At the DFT (PBEsol) level, cubic Os2TiAl [Fm-3m] shows a mean atomic volume of 13.9 Å^3/atom.
According to DFT (r2SCAN), hexagonal Pr3HfSb5 [P63/mcm] (ISPIN = 1) has a mean atomic volume of 28.1 Å^3/atom.
At the DFT (r2SCAN) level, hexagonal Ta2NbC2N [P63/mmc] shows a mean atomic volume of 11.0 Å^3/atom.
In experiments on Cu4TiSe4 (cubic, sulvanite-related 2x2x2 superstructure, F-43c), the smallest direct gap is 1.31 eV (powder, diffuse reflectance). At the hybrid DFT (HSE06) level, rhombohedral Cu4TiSe4 [R3m] shows a calculated Eg (direct) of 1.16 eV, a theoretical density of 5.50 g/cm3 and an energy relative to competing phases of -57 meV per atom.
At the r2SCAN+rVV10 level, a (11-20)-oriented surface of trigonal TiNb2 [P-3m1] shows a work function of 4.54 eV.
According to DFT (r2SCAN), trigonal LiVFe2Si2 [P-3m1] has a theoretical density of 5.40 g/cm3, a cohesive energy Ec of 4.39 eV per atom and a total DOS at the Fermi energy of 0.367 per eV per atom.
At the DFT (r2SCAN) level, AgTeO3 [P21/m] shows a static dielectric constant κ of 24.7.
At the DFT (r2SCAN) level, the (0001) surface of Cd2B9N9 [P-6] shows a specific surface energy of 0.06 J/m^2.
At the DFT (r2SCAN) level, monoclinic Sc7Ti4N12 [C2/m] shows a theoretical density of 4.42 g/cm3, an energy relative to competing phases of 35 meV per atom, a cohesive energy Ec of 6.52 eV per atom and a total DOS at the Fermi energy of 0.12 per eV per atom.
According to r2SCANh, of the electrons alone, at long wavelengths, orthorhombic Ti2PoO6 [Pnma] has an optical index n of 2.511 and a birefringence of 0.047.
At the DFT (r2SCAN) level, monoclinic RbPbNb3MoO12 [Cm] shows a formation enthalpy of -2.47 eV per atom.
According to r2SCAN, for the best-conducting or the mean polarisation, orthorhombic Ca6MgNiPt [Immm] (remark: above a zero of ε1 at 5.47 eV that is too damped to count) has a ħω_p of the lowest plasmon (most conductive polarisation or polarisation average) of 9.45 eV.